Benchmark for Sc3Ga2 (I4/mcm)

Volume. Calculations give 20.32 Å³/atom with r²SCAN. Measurements give 20.35 Å³/atom (diffraction).